DFT-PBEsol gives fergusonite LaNbO4 (C2/c) (remark: doubtful: the cell's symmetry or starting geometry may have kept it from a lower structure) a crystallographic density Dx of 5.926 g/cc, a mean nearest-neighbor separation of 1.969 angstrom, a lattice constant a of 7.580 angstrom, a b-axis lattice constant of 11.50 angstrom, a c-axis lattice parameter of 5.361 angstrom and a lattice angle β of the conventional cell of 134.8 deg. In the lab, it shows a density of 5.906 g/cm³ (monoclinic, powder, X-ray density, XRD unit cell) and a = 5.558, b = 11.529, c = 5.201 Å (monoclinic fergusonite, 300 K, I2/a setting, powder XRD, on the paper's own axes).

DFT-HSE06 gives ZnHgCd4Te6 (P3m1) a lattice constant a of 4.583 angstrom, a c-axis lattice parameter of 22.62 angstrom, a crystallographic density Dx of 5.977 g/cc, a mean nearest-neighbor separation of 2.795 angstrom, a shortest Te nearest-neighbour distance of 2.673 angstrom and a distance from Te to its farthest first-shell neighbor of 2.846 angstrom.

DFT-PBEsol gives BiCdBaCl (P4/nmm) a lowest zone-center optical phonon frequency (negative if imaginary) of 23.58 cm^-1.

HSE06+D3(BJ) predicts that C20H12I2N4O4 (Cc) (remark: doubtful: the cell isn't fully relaxed) has a conduction-band effective mass of 8.46 m0.

DFT-PBEsol gives Fe3MnN4 (P-43m) (remark: doubtful: two programs disagree under PBEsol) a real refractive index (589 nm) of 2.826, an extinction coefficient at 589 nm of 4.173 and an extinction coefficient at 193 nm of 1.438.

evGW@r2SCAN predicts that ordered Ba0.5Sr0.5O2 (C2/m) (pressure: 12 GPa) has a computed bandgap energy of 5.18 eV.

DFT-PBEsol predicts that RuNi3Co4 (P2/m) has a net magnetic moment μ of 1.07 μB per atom.

DFT-HSE06 gives AlTlAgNaS4 (I-4) a ΔEf of -0.75 eV/atom.

r2SCAN+rVV10 predicts that C16H11BrO (P21/c) (pressure: 1 GPa) has a computed min. direct gap of 1.971 eV.

DFT-HSE06 gives URhGa5 (P4/mmm) (+2.4% uniaxial strain along [100]) a near-Fermi-level density of states (DOS, window half-width ≈ 0.2 eV) of 0.408 states/eV per atom, a strain energy of 4.214 meV atom⁻¹ and a σ_uniaxial (tensile > 0) of 3.986 GPa.

AM05 gives Y4As3 (R-3m) (pressure: 4 GPa) a near-Fermi-level density of states (DOS, window half-width ≈ 0.2 eV) of 0.365 states/eV per atom.

DFT (LDA) predicts that ReWSeTe3 (P3m1) has a near-Fermi-level density of states (DOS, window half-width ≈ 0.4 eV) of 0.573 states/eV per atom.

revPBE0 predicts that C4H12Br4FeAs (F-43m) (+1.5% shear strain between [001] and [110]) has a largest single-site spin moment (m_max) of 3.959 Bohr magnetons.

DFT-PBEsol gives Fr3HI2 (P-3m1) a ΔEf of -1.09 eV/atom.

GW (G0W0@HSE06) gives PtNa2C6N6 (P-31m) a computed bandgap energy of 9.53 eV.

DFT-r2SCAN gives Nb6Co (I4/mmm) (-0.75% strain applied along the [001] axis) an average transverse strain of 0.234 %.

r2SCAN+D3(BJ) gives C6H6BrN (P21/m) (pressure: 3 GPa) a cell volume per atom of 9.3 A^3/atom. Experimentally, C6H6BrN (P21/m) at ambient pressure has a volume of 11.43 Å³/atom (120 K, diffraction).

DFT-PBEsol predicts that ScGa3Al2N6 (C222) (remark: doubtful) has a hole effective mass (harmonic mean over directions) of 2.869 m0.

DFT-PBEsol predicts that Ga2CuIr2CrTi2 (Fmm2) has a cell volume per atom of 13.6 A^3/atom.

DFT-PBEsol gives ZnNa2SiSe4 (I-4) (pressure: 2 GPa) a conduction-band effective mass of 0.20 m0.

GLLB-SC gives Pb3Be3S2Se4 (Cm) (+1.5% uniaxial strain along [010]) (remark: doubtful) a conduction-band effective mass of 1.13 m0.

MS0 gives ZrCaPI (R3m) a cell volume per atom of 25.9 A^3/atom.

DFT-HSE06 gives Bi3Ba6S2 (I4/mmm) a computed bandgap energy of 0.00 eV.

DFT-r2SCAN predicts that WCu7 (Fm-3m) has a crystallographic density Dx of 10.63 g/cc, a mean nearest-neighbor separation of 2.589 angstrom, a lattice constant a of 7.323 angstrom and an average distance from the Cu site to its 12 nearest neighbors of 2.589 angstrom.

evGW0@r2SCAN predicts that C5RuSe5 (C2/c) has a computed min. direct gap of 2.481 eV.

HSE06+D3 predicts that krypton (Kr) (Im-3m) has a computed bandgap energy of 8.64 eV. In the lab, Kr (solid) shows a band gap of 11.6 eV (between occupied and unoccupied single-particle bands).

DFT-HSE06 predicts that Be2Zn3Se3Te2 (Cm) has a computed bandgap energy of 2.62 eV.

BEEF-vdW predicts that W2CoAg (Pmm2) (at 4 GPa) has a near-Fermi-level density of states (DOS, window half-width ≈ 0.2 eV) of 0.855 states/eV per atom and a mean Fermi velocity ⟨vF⟩ of 3.166 10⁵ m/s.

DFT-HSE06 predicts that SnLa (Cmcm) has a computed bandgap energy of 0.00 eV.

DFT-PBEsol gives Ga6P2AsSb3 (P3m1) a ΔEf of -0.18 eV/atom.

DFT-PBEsol gives SnBa2Te3 (C2/c) ((001) in-plane biaxial strain of +1.5%, no out-of-plane cell relaxation) a hole effective mass (harmonic mean over directions) of 1.067 m0, a strain energy of 3.803 meV atom⁻¹ and an avg. in-plane stress (+ = tension) of 1.060 GPa.

DFT-PBEsol gives AgTmS2 (R-3m) (on the lattice of KTmS2) a computed bandgap energy of 0.00 eV.